Ta3NbC4 (Cmmm), +3% uniaxial deformation along [001]
functional: DFT-PBE
length of lattice vector a: 6.268 Å
b-axis lattice constant: 8.935 Å
c-axis length: 3.260 Å
mass density: 12.44 g cm⁻³
average nearest-neighbor distance ⟨d_NN⟩: 2.231 Å
minimum first-shell coordination distance d_min of Nb: 2.244 Å

rock salt TiN
functional: PET-OMAD-S (machine-learned potential)
volume per atom: 9.3 Å3/atom
experimental value: volume 9.49 Å³/atom (diffraction)

GePb5C5Sn (Cm), biaxially strained by +3% in the (001) plane
functional: PBE+D3
strain energy: 18.65 meV/atom
average in-plane stress (σ_xx + σ_yy)/2 (tensile > 0): 4.412 GPa

AlGaN2 (P4/mmm), -0.5% uniaxial deformation along [110]
functional: DFT-r2SCAN
volume per atom: 8.8 Å3/atom